{"formula": "Nb5Ga3", "sg": "I4/mcm", "expt.": "formation enthalpy = -212 kJ/mol (powder, high-temperature direct synthesis calorimetry)", "xc": "DFT-r2SCAN", "formation energy [eV per atom]": -0.4}
{"formula": "θ-CuGa2", "sg": "P4/mmm", "xc": "DFT-r2SCAN", "net magnetic moment [μB per atom]": 0.0}